formula & symmetry & case & functional & remark & V/N [Å³ per atom] & experimental value \\
\hline
Mo$_2$ZnC & P$\bar{6}$m2 & - & SCAN & - & 12.9 & - \\
Ba2ScTiO6 & Fm-3m & - & GGA-PBEsol & - & 13.4 & - \\
AgScSe2 & I-42d & - & AM05 & - & 26.9 & - \\
TlSbF$_4$ & C2 & +1% equibiaxial strain in (001) & MACE-MPA-0 (machine-learned potential) & - & 23.7 & unstrained TlSbF4 (P21/c): volume = 18.04 Å³/atom (diffraction) \\
SrPbF$_6$ & R$\bar{3}$ & - & GGA-PBEsol & - & 13.5 & SrPbF6 (P42/mmc): volume = 15.20 Å³/atom (diffraction) \\
W2NbRu2Cu & P4mm & - & r2SCAN meta-GGA & - & 14.8 & - \\
GaP & P4$_2$/mnm & - & SevenNet-l3i5 (machine-learned potential) & - & 22.1 & GaP (F-43m): volume = 20.24 Å³/atom (diffraction) \\
CrMo3Ru2 & R-3m & - & HISS & - & 14.2 & - \\
A15 Ta$_3$Au & - & +0.5% equibiaxial strain in (001) & r2SCAN meta-GGA & - & 17.8 & unstrained Ta3Au (Pm-3n): volume = 17.78 Å³/atom (diffraction) \\
ordered In₀.₂₅Ga₀.₂₅Al₀.₅N & Amm2 & (001) plane strained biaxially by -0.5% & GGA-PBEsol & - & 11.8 & - \\
CaHN & Ama2 & - & HSE06 hybrid DFT & - & 11.0 & - \\
ScAl$_3$O$_6$ & P$\bar{6}$m2 & - & SCAN+rVV10 & - & 10.0 & - \\
Ca$_2$Mn$_2$Ge$_2$C & C2/m & - & HSE12s & doubtful & 20.0 & - \\
H$_2$InCl$_5$ & P1 & - & PET-OMAD-S+D3(BJ) (machine-learned potential) & - & 22.4 & - \\
W$_3$Fe & R$\bar{3}$m & - & GGA-PBEsol & - & 14.6 & - \\
K2TlAsBr6 & R3 & - & MS-PBEl & - & 38.8 & - \\